Computed values

* Cu2HfTe3 (space group C2/m): HSE V/N 25.1 Å³ per atom [expt.: volume 24.42 Å³/atom (diffraction)]
* NiAu2 (space group C2/m): GGA-PBEsol V/N 14.8 Å³ per atom
* Sc4PbAsTe2 (space group P2/m): r²SCAN+rVV10 V/N 24.3 Å³ per atom
* Zr4Ru (space group R-3m): BEEF-vdW V/N 20.7 Å³ per atom
* Ba3SrTa2O9 (space group P63/m), ε_biax = +1.6% in the (0001) plane: SevenNet-l3i5 (machine-learned potential) V/N 17.3 Å³ per atom [expt.: unstrained Ba3SrTa2O9 (P63/m): volume 16.35 Å³/atom (diffraction)]
* silicon(IV) oxide (SiO2) (space group Cc), ε_biax = +1.5% in the (001) plane: GGA-PBEsol V/N 16.0 Å³ per atom [expt.: unstrained SiO2 (Cc): volume 14.74 Å³/atom (diffraction)]
* stannite BeCu2SnS4: r²SCAN V/N 18.3 Å³ per atom
* Rb2InBiCl6 (space group R3): HSE V/N 36.4 Å³ per atom
* LaAg2Ga2 (space group I4/mmm): SG4 V/N 20.4 Å³ per atom
* Ni3AuO (space group Pm-3m): r²SCAN V/N 11.3 Å³ per atom
* TlPtSbO6 (space group P312): GGA-PBEsol V/N 12.6 Å³ per atom
* CClN (space group P4/nmm): rVV10 V/N 19.9 Å³ per atom [expt.: CClN (Pmmn): volume 21.63 Å³/atom (diffraction)]
* TaNbAs2 (space group P3m1): PET-MAD-S 1.6 (machine-learned potential) V/N 18.8 Å³ per atom
* ZnSn2Se3 (space group I4/mmm): PET-OMat-S (machine-learned potential) V/N 25.8 Å³ per atom
* Ni2SSe2 (space group R-3m), pressure: 1.5 GPa: r²SCAN+rVV10 V/N 15.7 Å³ per atom
* Y3Sc3AsSe5 (space group Cm): r²SCAN V/N 22.4 Å³ per atom
* Ni2In-type strontium difluoride: LDA V/N 13.0 Å³ per atom [expt.: SrF2 (Fm-3m): volume 16.26 Å³/atom (diffraction)]
* Co2Ir3Al4 (space group Pmmm): GGA-PBEsol V/N 16.2 Å³ per atom
* CaCoAgSi2 (space group I-4m2): HSE V/N 17.8 Å³ per atom
* In2AlP3 (space group C2/m), +2.25% biaxial strain in the (001) plane: r²SCAN+rVV10 V/N 19.8 Å³ per atom
* Y3Sc3Zn2N2 (space group R-3m): PET-OMat-S (machine-learned potential) V/N 19.4 Å³ per atom
* AlSiO3 (space group P-31m): r²SCAN-L V/N 10.7 Å³ per atom
* MgAu2SiSe4 (space group I-42m): r²SCAN V/N 24.7 Å³ per atom
* VNO2Cl6 (space group Cmmm): rev-vdW-DF2 V/N 21.2 Å³ per atom